Calculated properties

GaN [P42/mnm], at 8 GPa | GFN1-xTB (tight binding) | V/N 12.6 Å^3/atom; vs lab value: GaN (P63mc) at ambient pressure: volume 11.52 Å³/atom (diffraction)